First-principles data

AlGa3In2Sb6 in P3m1 | GGA-PBEsol | ΔEf -0.07 eV atom⁻¹
Cu2S3Sn in Cm, uniaxial [100] strain of -1% | GGA-PBEsol | volume per atom 19.6 Å3/atom; vs measured: unstrained Cu2S3Sn (Cc): volume = 20.11 Å³/atom (diffraction)
Al2NP in P3m1 | SevenNet-l3i5 (machine-learned potential) | bulk elastic modulus 107 GPa
BiHf2NaO6 in P4mm | HSE | calculated minimum vertical band gap 4.196 eV
Ge2PbSn in P-4m2, uniaxial [001] strain of -2% | PET-OMAD-S (machine-learned potential) | volume per atom 30.0 Å3/atom
O3SnZn in Pnma | PBE+D3 | calculated minimum vertical band gap 1.090 eV; vs measured: O3SnZn (R-3): optical gap = 3.7 eV (at an unstated temperature, by optical absorption)
CCdSSi in P3m1, uniaxial [0001] strain of -0.5% | GGA-PBE | volume per atom 15.9 Å3/atom
CTaTi in Imma, (001)-plane biaxial strain: +2.25% | PET-OMAD-S (machine-learned potential) | volume per atom 13.4 Å3/atom
PS4Sb in P3m1 | SCAN (remark: doubtful: it includes the strain energy of another functional's geometry) | ΔEf 0.03 eV atom⁻¹
Co3NiSi8 in C2/m, (001)-plane biaxial strain: -1% | GGA-PBEsol | a-axis lattice constant 12.37 Å | unit-cell edge length b 3.725 Å | unit cell dimension c 6.572 Å | mass density 5.116 g/cm^3 | avg. NN distance rNN 2.286 Å | shortest Ni–X distance (X in the first shell) 2.315 Å
BiIn2O6Y in P-3m1, (0001)-plane biaxial strain: +4.5% | SevenNet-l3i5 (machine-learned potential) | volume per atom 15.6 Å3/atom
Ga3AlAs3Sb in Cm, +1.8% shear strain between [010] and [100] | HSE06@PBE | calculated band gap 1.06 eV